Formula & Symmetry & Functional & Remark & Stiffness matrix element C33 [GPa] & Stiffness matrix element C44 [GPa] & Stiffness matrix element C66 [GPa] & expt. \\
\hline
lutetium nickel borocarbide (LuNi$_2$B$_2$C) & I4/mmm & r2SCANh & - & 318 & 64.3 & 144 & C33 306.8 GPa (77 K, ultrasonic phase method), C44 59.7 GPa (77 K, ultrasonic phase method), C66 157.1 GPa (77 K, ultrasonic phase method) \\
cesium manganese bromide (CsMnBr$_3$) & P6$_3$/mmc & BEEF-vdW & - & 35.1 & 2.7 & 6.8 & C33 39.3 GPa (single crystal, 298 K, ultrasonic phase comparison), C44 2.9 GPa (single crystal, 298 K, ultrasonic phase comparison) \\
dwornikite (NiSO$_4$·H$_2$O) & - & r2SCAN0 & - & 101 & 36.6 & 29.8 & - \\
zincblende copper(I) chloride & F-43m & r2SCAN+D4 & - & 66.2 & 12.4 & 12.4 & C44 15.7 GPa (cubic ZnS structure) \\
NaMgF3 & Pnma & r2SCAN+rVV10 & - & 130 & 42.1 & 49.7 & - \\
zinc selenide (ZnSe) & - & SCAN & - & 90.4 & 43.0 & 43.0 & C44 40.6 GPa (298 K) \\
akimotoite (magnesium metasilicate) & R-3 & AM05 & - & 344 & 99.0 & 145 & C33 382 GPa (ilmenite, single crystal), C44 106 GPa (ilmenite structure, 298 K), C66 152 GPa (ilmenite, single crystal) \\
trinickel silicide (Ni$_3$Si) & Pm-3m & rVV10 & - & 305 & 129 & 129 & - \\
AlB2-type tantalum diboride & P6/mmm & rev-vdW-DF2 & - & 441 & 212 & 229 & - \\
xenotime holmium phosphate & - & revPBE+D3 & - & 358 & 76.3 & 17.2 & - \\
gold (Au) & - & vdW-DF-cx & - & 186 & 35.5 & 35.5 & C44 42 GPa (fcc, 298 K) \\
α-aluminum oxyhydroxide & - & HSEsol & - & 282 & 102 & 137 & - \\
vuorelainenite (MnV$_2$O$_4$) & - & optB88-vdW & - & 204 & 42.4 & 42.4 & - \\
antifluorite magnesium silicide & - & DFT-LDA & - & 124 & 49.2 & 49.2 & C44 46.4 GPa (300 K) \\
rhombohedral bismuth selenide & R-3m & MS2 & - & 16.2 & 8.7 & 26.6 & - \\
yttrium orthoaluminate perovskite & - & vdW-DF-cx & - & 381 & 139 & 161 & - \\
GdFe3(BO3)4 & R32 & DFT (r2SCAN) & - & 212 & 48.4 & 71.3 & - \\
ScAlO3 perovskite & Pnma & DFT-LDA & - & 412 & 125 & 169 & - \\
fcc lead & - & r2SCAN+D3 & - & 54.7 & 19.0 & 19.0 & C44 14.4 GPa (fcc, single crystal, 298 K) \\
rocksalt silver chloride & - & r2SCAN+rVV10 & - & 81.2 & 4.6 & 4.6 & C44 6.35 GPa (single crystal, 230 K) \\
α-nickel(II) sulfide & P6$_3$/mmc & r2SCANh & - & 186 & 46.9 & 58.6 & - \\
samarium aluminate (SmAlO$_3$) & Pnma & rev-vdW-DF2 & - & 380 & 141 & 143 & - \\
Ce7 Ni3 & P6$_3$mc & DFT (PBEsol) & it relaxed far from the starting structure & 94.7 & 16.2 & 12.6 & - \\
YAB (YAB) & R32 & r2SCANh & - & 281 & 77.3 & 104 & C33 270.9 GPa (295 K, ultrasonic pulse-echo), C44 74.9 GPa (295 K, ultrasonic pulse-echo) \\
Ti$_2$AlN MAX phase & - & RPBE & - & 277 & 121 & 117 & - \\
half-Heusler titanium nickel tin & - & AM05 & - & 247 & 71.5 & 71.5 & - \\
CaGeO3 perovskite & Pnma & r2SCAN+D4 & - & 352 & 135 & 152 & - \\
rock-salt LiCl & Fm-3m & PBE+D3 & - & 68.4 & 27.9 & 27.9 & C44 24.95 GPa (single crystal, 295 K) \\
titanium nitride (TiN) & - & MS2 & - & 639 & 173 & 173 & C44 163 GPa (cubic) \\
β-dimolybdenum nitride & - & DFT (PBEsol) & - & 416 & 59.3 & 158 & - \\
rutile titanium dioxide & - & r2SCAN+D3 & - & 523 & 130 & 243 & C33 480 GPa (rutile, 298 K), C44 124 GPa, C66 192 GPa (rutile, 298 K) \\
B1 barium oxide & - & DFT (r2SCAN) & - & 132 & 34.5 & 34.5 & C44 34.4 GPa (cubic, single crystal, 298 K) \\